| formula | symmetry | functional | remark | formation energy [eV atom⁻¹] | expt. |
|---|---|---|---|---|---|
| LiMgBi | R-3m | AM05 | doubtful: it includes the strain energy of another functional's geometry | -0.40 | - |
| Li2ZrP2 | P-3m1 | r2SCAN meta-GGA | - | -1.09 | - |
| Sr2RuAgN | P4/mmm | PET-OMAD-S (machine-learned potential) | - | -0.34 | - |
| MoBr3 | R-3c | r²SCAN+rVV10 | not the ground state | -0.90 | MoBr3 (phase not stated): formation enthalpy = -284 kJ/mol (298 K) |
| ScW2Si2 | P4/mbm | DFT (PBEsol) | - | -0.34 | - |
| ordered Zn0.75Cd0.25O | Pmmm | DFT-LDA | - | -1.68 | - |
| spinel TiS2 | - | DFT-LDA | - | -1.46 | TiS2 (P-3m1): formation enthalpy = -407 kJ/mol, or -1.406 eV/atom (powder, thermochemical tables of Kubaschewski et al.) |
| full-Heusler Co2FeSn | - | rMS-RPBEl | - | -0.15 | - |